Calculated properties

- Ba4Mg4AlGa3 [No. 107]: PBEsol energy of mixing from BaMgGa and BaMgAl in the P4/nmm structure 0.963 meV/atom
- Pt2Pd9Ag [No. 123], neutral interstitial O atom, 24-atom cell: HISS density of states within about 0.4 eV of the Fermi level 0.744 states/eV per atom
- LaYInGa [No. 216]: PBEsol volume 25.7 Å³/atom
- MgHg3S3Se [No. 160]: PET-MAD-S 1.6 (machine-learned potential) lowest optical phonon at the zone centre (negative if imaginary) 21.39 cm⁻¹
- Zr2TiS3Se3 [Cm]: r²SCAN+D3(BJ) (remark: doubtful) mean electron mass 0.69 m_e
- Y2InN [No. 63], (0 0 1) slab, 12.0 Å film: HSE06 density of states within about 0.2 eV of the Fermi level 0.468 states/eV per atom
- purple gold (AuAl2): HSEsol density of states within about 0.4 eV of the Fermi level 0.264 states/eV per atom
- Cs4AuBr3 [Cmmm], Se substituting for Br (site 1 of 2), 1 in 12: mBEEF net spin moment of the cell 1.001 μB, largest spin moment on one atom 0.523 μB
- AcZn2VN4 [No. 121]: r2SCAN lattice constant a 5.370 Å, lattice constant c 7.349 Å
- Mg2NF [I41/amd]: PET-OMAD-S (machine-learned potential) volume 11.0 Å³/atom; vs lab value: volume 11.00 Å³/atom (diffraction)
- AgCuCdSiS4 [No. 82], Sb replacing Cd, 1 in 4: HSE06 (remark: doubtful) net spin moment of the cell 0.500 μB, largest spin moment on one atom 0.227 μB
- La3Au2Si4 [No. 12], (1 1 0) slab, 7.9 Å film: WC density of states within about 0.2 eV of the Fermi level 0.425 states/eV per atom
- MnRhAsO [No. 129], neutral vacancy on the Rh sublattice, 32-atom cell, from the pure elements: HSE06 (remark: doubtful: it includes the strain energy of another functional's geometry) defect formation energy 2.49 eV
- MgPt2Al [No. 123], (1 1 0) slab, 8.2 Å film: r²SCAN+SOC computed band gap 0.00 eV
- Ba2Ir2SnSi [No. 99], neutral vacancy on the Ir sublattice, 24-atom cell, from the pure elements: vdW-DF-C09 (remark: doubtful: it includes the strain energy of another functional's geometry) defect formation energy 1.05 eV
- NiRhF6 [No. 149], neutral interstitial F, 24-atom cell: PBEsol density of states within about 0.4 eV of the Fermi level 0.592 states/eV per atom, spin polarisation near the Fermi level -45.01 %, net spin moment of the cell 7.956 μB, largest spin moment on one atom 1.701 μB
- Pu2Pd2In [No. 127], (1 0 0) slab, 11.1 Å film: PBEsol (remark: not the ground state) surface energy 1.38 J/m2
- CsBC4N4 [No. 88], neutral vacancy on the Cs sublattice, 40-atom cell: r²SCAN+D4 net spin moment of the cell 0.997 μB, largest spin moment on one atom 0.030 μB
- copper(II) niobate [No. 2]: PBEsol+SOC (remark: not the ground state) largest spin moment on one atom 0.591 μB, largest orbital moment on one atom, in size 0.045 μB
- Cs2HfBr5I [No. 107]: vdW-DF-cx volume 36.5 Å³/atom
- Ag6Cu [R-3], (11-20) surface, 3.7 Å film: LDA work function 4.65 eV
- ordered K0.5Na1.5O [No. 74]: PBEsol energy of mixing from K2O and Na2O in the P42/mnm structure 20.76 meV/atom
- Sn4Hf3ZrS12 [No. 6]: PBEsol mean electron mass 0.65 m_e
- La2PAs [R-3m]: PET-OMat-S (machine-learned potential) (remark: without LO-TO splitting) top optical phonon 225 cm-1